tetragonal CoFeGdGe2 (I-4m2)
functional: PBEsol
mean atomic volume: 15.5 Å3/atom

CaMg2As2 (P-3m1), -0.8% biaxial strain in the (0001) plane
functional: PBEsol
mean atomic volume: 22.7 Å3/atom
experiment: unstrained CaMg2As2 (P-3m1): volume = 23.26 Å³/atom (diffraction)